First-principles data

crystal & space group & measured & method & remark & result \\
\hline
alpha-SrCN2 & Pnma & SrCN2 (phase not stated): formation enthalpy -72.5 kcal/mol, or -0.786 eV/atom (298 K) & r2SCAN+rVV10 & - & heat of formation -1.01 eV/atom \\
NdMg2 & Fd-3m & - & r2SCAN & 4f moments left out & magnetic moment per atom 0.00 Bohr magnetons per atom \\
RbI5 & Cc & - & r2SCAN+rVV10 & - & computed band gap Eg 1.55 eV \\
LaAl2 & I41/amd & - & r2SCAN & - & magnetic moment per atom 0.00 Bohr magnetons per atom \\
Ti2W2Al2C5 & P-6m2 & - & PBEsol & - & volumetric mass density 8.13 g/cc; DOS(EF) 0.13 per eV per atom \\
perovskite WLaN3 & - & smallest direct gap 2.2 eV (powder) & r2SCAN & - & computed smallest valence-to-conduction band separation at the same k-point 1.65 eV \\
GaOCl & Pmmn & - & r2SCAN+rVV10 & - & maximum eigenvalue of the hole effective-mass tensor 7.01 m0; splitting between the top two valence bands at the VBM 0.17 eV; minimum interband spacing to the next-higher band over near-edge electron states 1.40 eV; smallest separation ΔE_min to the next band for near-edge hole states 0.00 eV \\
Si: the Si(001) surface with 3 P and 3 H added, and 2 Si removed, structure bd3f89 & - & - & r2SCAN & - & E − E_initial -3.67 eV \\